Simulation summary

compound & symmetry & experiment & functional & remark & magnetization M [μB per atom] \\
\hline
CoRh2Te4 (cobalt rhodium telluride) & Fd-3m & - & DFT (r2SCAN) & - & 0.00 \\
Y3RuO7 & C2221 & - & DFT (r2SCAN) & - & 0.00 \\
K2Ba2SCl4 & Pm & - & DFT (r2SCAN) & - & 0.00 \\
GeSb2S7 & P21 & - & r2SCAN+rVV10 & - & 0.00 \\
perovskite CaTcO3 & - & - & DFT (r2SCAN) & - & 0.00 \\
GaGe2As & R3m & - & DFT (r2SCAN) & - & 0.00 \\
delafossite AgNiO2 & R-3m & - & DFT (r2SCAN) & the magnetic order is undecided & 0.25 \\
Gd2Mg2O5 (gadolinium magnesium oxide) & P-1 & - & DFT (r2SCAN) & the magnetic order is undecided & 0.00 \\
NaOsO3 (sodium osmium oxide) & R-3 & - & DFT (r2SCAN) & - & 0.00 \\
BiSb2Se5 & P21/m & - & r2SCAN+rVV10 & - & 0.00 \\
Nb-V-Mn compound NbV2Mn6 & I4/mmm & - & DFT (r2SCAN) & - & 0.00 \\
Au2IrWSe6 (gold iridium tungsten selenide) & Pm & - & r2SCAN+rVV10 & - & 0.00 \\
CrMoO4 (chromium molybdenum oxide) & C2/m & - & r2SCAN+U & - & 0.00 \\
Fe & P63/mmc & Fe (bcc, Im-3m): saturation moment per atom = 2.2 μB & DFT (r2SCAN) & - & 2.83 \\
Y4FeAs4O & I4mm & - & r2SCAN+rVV10 & - & 0.01 \\
Se2S & C2 & - & r2SCAN+rVV10 & - & 0.00 \\
In5Si2 (indium silicide) & P21/m & - & DFT (r2SCAN) & - & 0.00 \\
MgHgSi2P4 & I-4 & - & DFT (r2SCAN) & - & 0.00 \\
GaAlO3 (gallium aluminum oxide) & R3c & - & r2SCANh & - & 0.00 \\
Ga5Ge3 (gallium germanide) & P6/mmm & - & DFT (r2SCAN) & - & 0.00 \\
Lu2SnO4 (lutetium tin oxide) & R-3 & - & r2SCAN+rVV10 & - & 0.00 \\
Zn2SiO3Se & I4/mmm & - & r2SCAN+rVV10 & - & 0.00 \\
NiGaTe (nickel gallium telluride) & R-3m & - & r2SCAN+rVV10 & - & 0.00 \\
Ga2CrTe4 (gallium chromium telluride) & P-3m1 & - & r2SCAN+rVV10 & the magnetic order is undecided & 0.53 \\